{"formula": "C54 TiSi2", "sg": "Fddd", "case": "at 4 GPa", "xc": "PET-OMAD-S (machine-learned potential)", "remark": "without LO-TO splitting", "ω_max(Γ) [1/cm]": 445}
{"formula": "Cu3Au-type HfRh3", "case": "-2.4% (001) biaxial strain", "xc": "MACE-MPA-0 (machine-learned potential)", "E_strain [meV/atom]": 16.08, "average in-plane stress (tensile positive) [GPa]": -7.296}
{"formula": "TiNbN2", "sg": "P-6m2", "xc": "MACE-MPA-0 (machine-learned potential)", "lowest optical-branch frequency at the BZ center (negative for an imaginary mode) [1/cm]": 203.6}
{"formula": "BeZnSe2", "sg": "P-4m2", "xc": "DFT (PBEsol)", "cell volume per atom [Å3/atom]": 19.5}
{"formula": "IrPtSi2", "sg": "P4/mmm", "xc": "RPBE", "cell volume per atom [Å3/atom]": 14.2}
{"formula": "O3-NaCoO2", "sg": "R-3m", "case": "+0.5% (0001) biaxial strain", "xc": "mBJ", "calculated direct band gap [eV]": 4.102}
{"formula": "SiO2", "sg": "I41/amd", "xc": "MACE-MPA-0 (machine-learned potential)", "formation energy from the elements [eV atom⁻¹]": -2.72, "observed": "SiO2 (α-quartz): formation enthalpy = -910.7 kJ/mol, or -3.146 eV/atom (298 K, assessed for consistency with phase equilibria)"}
{"formula": "delta′-NbN", "xc": "DFT (PBEsol)", "cell volume per atom [Å3/atom]": 10.4, "observed": "volume = 10.55 Å³/atom (diffraction)"}